Calculated properties

Rb3OI (Pm-3m), Te substituting for I, 1 in 7
functional: r²SCAN+D4
substitution energy: 0.99 eV

monoclinic MgPt$_{5}$Ag$_{2}$ (C2/m, monoclinic)
functional: GGA-PBEsol
density of states within about 0.4 eV of the Fermi level: 0.644 states/eV per atom

BaCuSi (P-6m2)
functional: r²SCAN
calculated band gap: 0.00 eV

Nb2Pt (I4/mcm), (101) surface, 10.0 Å film
functional: r²SCAN
work function: 4.32 eV

monoclinic Bi$_{2}$S$_{2}$Te (C2/m, monoclinic)
functional: HSE06+D3
volume: 29.2 Å³/atom

monoclinic Cs$_{2}$PbZn$_{2}$S$_{4}$ (C2/m, monoclinic)
functional: PBEsol+D3(BJ)
hole mass (harmonic mean over directions): 1.193 m_e

rhombohedral CdZn$_{3}$S$_{4}$ (R3m, rhombohedral)
functional: DFT-LDA
calculated band gap: 1.27 eV
lab value: Cd0.25Zn0.75S (alloy, P63mc): band gap = 3.2 eV (film, optical absorption)

tetragonal Pt$_{12}$Pd$_{3}$Ga (P4/mmm, tetragonal)
functional: r²SCAN+SOC
density of states within about 0.4 eV of the Fermi level: 1.137 states/eV per atom

mitrofanovite Pt$_{3}$Te$_{4}$, vanadium atom occupying a Pt lattice site (next to 3 Pt and 3 Te), substituted fraction x = 1/12
functional: r²SCAN
substitution energy: 0.49 eV

Tl2SeCl2Br4 (I4/m), (101) surface, 11.6 Å film
functional: GGA-PBEsol
surface energy: 0.04 J/m2

tetragonal Hf$_{2}$VPt(110) (P4/mmm, tetragonal), 4.6 Å slab
functional: PBEsol+DMFT
calculated band gap: 0.00 eV

tetragonal BeCdGeO$_{4}$ (I-4, tetragonal)
functional: HSE
calculated widest gap near the Fermi level: 4.222 eV
calculated gap between filled and empty levels: 4.222 eV

In4SbSe3 (I4/mmm)
functional: HSE
remark: doubtful: it includes the strain energy of another functional's geometry
energy of formation: -0.40 eV/atom

trigonal HfZrNb$_{2}$N$_{4}$ (P3m1, trigonal)
functional: PET-MAD-S 1.6 (machine-learned potential)
bulk modulus: 241 GPa

Y4Sb3Bi (I4/mmm)
functional: MACE-MPA-0 (machine-learned potential)
volume: 30.5 Å³/atom

monoclinic TiSi$_{2}$C$_{3}$ (Cm, monoclinic), neutral Si vacancy defect (site 2 of 4), 48-atom supercell, elemental reference states
functional: PET-OMat-S (machine-learned potential)
defect formation energy: 3.80 eV

rhombohedral In$_{3}$GaO$_{6}$ (R-3, rhombohedral), Zn atom occupying a Ga lattice site (site 2 of 2), substituted fraction x = 1/4
functional: vdW-DF2
calculated widest gap near the Fermi level: 0.666 eV
calculated gap between filled and empty levels: 0.000 eV

La4Bi3Te (I4/mmm)
functional: MS0
density of states within about 0.4 eV of the Fermi level: 0.333 states/eV per atom

trigonal Au$_{3}$Ag$_{7}$Zn (P3, trigonal), Cu atom occupying an Au lattice site, substituted fraction x = 1/9
functional: GGA-PBEsol
substitution energy: 0.40 eV

Cs2UBr6 (Fm-3m), (111) surface, 12.7 Å film
functional: rVV10+U
net moment: 0.22 μB/atom

orthorhombic AlGeTe$_{3}$ (Cmc2$_{1}$, orthorhombic), 2D sheet, N = 2 layers
functional: HSE
work function: 5.32 eV

Ca3La6BC2Sn3 (C2/m)
functional: GGA-PBEsol
energy of formation: -0.41 eV/atom

rhombohedral Ag$_{6}$NbSbSe$_{6}$Te$_{2}$ (R3m, rhombohedral)
functional: SCAN
remark: doubtful: it includes the strain energy of another functional's geometry
energy of mixing from Ag3NbSe3Te and Ag3SbSe3Te in the R3m structure: -3.214 meV/atom

PtSnNb2S8, neutral Pt-on-Nb antisite (site 2 of 2) in a sheet, 36-atom cell, from the pure elements
functional: mBEEF
remark: doubtful: it includes the strain energy of another functional's geometry
defect formation energy: 2.16 eV